{"compound": "B4YZr", "space_group": "P6/mmm", "method": "DFT (LDA)", "enthalpy of formation [eV per atom]": -0.9}
{"compound": "IrTa", "space_group": "Pnma", "method": "DFT-PBEsol", "enthalpy of formation [eV per atom]": -0.6}
{"compound": "CaCdCl2H2O2", "space_group": "P3m1", "method": "hybrid DFT (HSE06)", "enthalpy of formation [eV per atom]": -1.7}
{"compound": "CaSnSr", "space_group": "F-43m", "method": "OFR2", "enthalpy of formation [eV per atom]": -0.7}
{"compound": "PbCd3Se2Te2", "space_group": "Cm", "method": "hybrid DFT (HSE06)", "enthalpy of formation [eV per atom]": -0.6}
{"compound": "LaPdTe", "space_group": "P-6m2", "method": "RPA@r2SCAN", "enthalpy of formation [eV per atom]": -1.2}
{"compound": "Al2CuRu3", "space_group": "P3m1", "method": "DFT (r2SCAN)", "bulk resistivity at room temperature [uOhm cm]": 57}
{"compound": "Ta2WMo", "space_group": "P4/mmm", "method": "DFT (r2SCAN)", "lattice constant a [angstrom]": 3.219, "lattice parameter c [angstrom]": 6.447, "density [g/cm3]": 15.95, "mean nearest-neighbor separation [angstrom]": 2.787}
{"compound": "Ga2N3Sc", "space_group": "Imm2", "method": "DFT (r2SCAN)", "enthalpy of formation [eV per atom]": -1.0}
{"compound": "B19 IrW", "space_group": "Pmma", "system": "(100) plane strained biaxially by -0.75%", "method": "DFT (r2SCAN)", "mean density of states in a window of roughly ±0.2 eV centred on EF [states/eV per atom]": 0.579, "average band velocity magnitude at EF [10⁵ m/s]": 6.166, "strain energy Es [meV atom⁻¹]": 3.724, "mean in-plane normal stress in the tension-positive convention [GPa]": -5.598}
{"compound": "As2Bi6La3Sb", "space_group": "C2/m", "system": "(010) plane strained biaxially by +0.5%", "method": "HISS+SOC", "theoretical E_gap [eV]": 0.0}
{"compound": "H", "space_group": "I4/mmm", "system": "at 3 GPa", "method": "rVV10", "remark": "without LO-TO splitting", "highest Γ-point phonon frequency [1/cm]": 4403, "experiment": "H2 (P63/mmc) at ambient pressure: highest zone-centre phonon 4150 cm⁻¹ (coherent Raman spectroscopy of the Q1(0) vibron)"}
{"compound": "scandium(III) selenide", "space_group": "R-3m", "method": "rev-vdW-DF2", "remark": "without LO-TO splitting", "highest Γ-point phonon frequency [1/cm]": 288}
{"compound": "KSe3Tl", "space_group": "Cmc2_1", "method": "DFT-PBEsol", "volume [Å³ per atom]": 28}
{"compound": "BaGa3Ru", "space_group": "I4mm", "method": "PBEsol+DMFT", "highest long-lived on-site d-electron moment in the paramagnetic (PM) phase [μ_B]": 0.099, "largest instantaneous d-shell magnetic moment [μ_B]": 1.442, "effective mass enhancement": 1.051}
{"compound": "TaMoPtNi", "space_group": "Pmmm", "method": "PET-OMat-S (machine-learned potential)", "K0 [GPa]": 230}
{"compound": "CuO2Sr", "space_group": "Cmcm", "system": "P = 7.5 GPa", "method": "DFT-PBEsol", "remark": "without LO-TO splitting", "highest Γ-point phonon frequency [1/cm]": 602, "experiment": "CuO2Sr (Cmcm) at ambient pressure: highest zone-centre phonon 580 cm⁻¹ (single crystal, polarized far-infrared reflectivity fit)"}
{"compound": "BaHfNa2SSe3", "space_group": "Cm", "method": "hybrid DFT (HSE06)", "electron effective mass m* [m_e]": 0.93}
{"compound": "HfMnN2", "space_group": "P3m1", "method": "DFT (r2SCAN)", "remark": "doubtful: a missing or small moment may come from starting with too little spin, or none", "density [g/cm3]": 9.939, "mean nearest-neighbor separation [angstrom]": 1.932, "lattice constant a [angstrom]": 3.165, "lattice parameter c [angstrom]": 5.036, "Mn-site bond length averaged over the 4 nearest neighbours [angstrom]": 1.928}
{"compound": "magnesium tantalate", "space_group": "Amm2", "method": "DFT-PBEsol", "lowest optical phonon frequency at Γ (imaginary shown as negative) [1/cm]": 59.37, "average electronic part of the relative permittivity": 2.914, "n∞ (orientational average)": 1.707, "experiment": "MgTa2O6 (P42/mnm): refractive index 2.18 (along c, direct focusing in a polarizing microscope)"}
{"compound": "ordered In0.5Al0.5Bi", "space_group": "I-42d", "method": "DFT-PBEsol", "remark": "without LO-TO splitting", "highest Γ-point phonon frequency [1/cm]": 280}
{"compound": "Al2Co3Fe", "space_group": "P4/mmm", "method": "MS-PBEl", "net magnetization [Bohr magnetons per atom]": 0.9}
{"compound": "Br2HSc", "space_group": "P6_3/mmc", "method": "rVV10", "lowest optical phonon frequency at Γ (imaginary shown as negative) [1/cm]": 19.56}
{"compound": "Hf3Sb", "space_group": "Pm-3m", "method": "DFT (r2SCAN)", "enthalpy of formation [eV per atom]": -0.3}
{"compound": "Nb2NiPdTa2", "space_group": "P4mm", "method": "HISS", "theoretical E_gap [eV]": 0.0}
{"compound": "La2Ag3Si", "space_group": "Pmm2", "method": "DFT-PBEsol", "longitudinal acoustic velocity (polycrystalline average) [km s⁻¹]": 3.711, "transverse wave speed cT in a polycrystalline solid [km s⁻¹]": 1.858, "θD from the mean sound velocity [K]": 218.2}
{"compound": "CuAu-ordered Ga0.5Al0.5N", "system": "+3.38% shear deformation between [100] and [001]", "method": "MACE-MPA-0 (machine-learned potential)", "strain energy Es [meV atom⁻¹]": 6.274, "shear component of the stress tensor [GPa]": 5.377}
{"compound": "Pt2Zr", "space_group": "Immm", "method": "TM", "volume [Å³ per atom]": 17}
{"compound": "ordered Ni3Te1.5Se0.5", "space_group": "R3", "method": "PBEsol+DMFT", "highest long-lived on-site d-electron moment in the paramagnetic (PM) phase [μ_B]": 0.069, "largest instantaneous d-shell magnetic moment [μ_B]": 0.990, "effective mass enhancement": 1.459}
{"compound": "CZTS", "space_group": "I-42m", "method": "DFT-PBEsol", "remark": "without LO-TO splitting", "highest Γ-point phonon frequency [1/cm]": 343, "experiment": "Cu2ZnSnS4 (I-4): highest zone-centre phonon 352 cm⁻¹ (single crystal, polarised Raman scattering)"}
{"compound": "Sr2Au3Ge", "space_group": "R-3m", "system": "+1.5% biaxial strain in the (0001) plane", "method": "hybrid DFT (HSE06)", "remark": "without LO-TO splitting", "highest Γ-point phonon frequency [1/cm]": 139}
{"compound": "AgAs2In3S2", "space_group": "P-4m2", "method": "DFT-PBEsol", "Hill shear modulus [GPa]": 19.96, "isotropic Young's modulus in the Voigt–Reuss–Hill (VRH) scheme [GPa]": 53.79, "elastic stiffness constant C11 [GPa]": 96.01, "elastic stiffness constant C12 [GPa]": 34.01, "elastic stiffness constant C13 [GPa]": 49.51, "elastic stiffness constant C33 [GPa]": 71.68}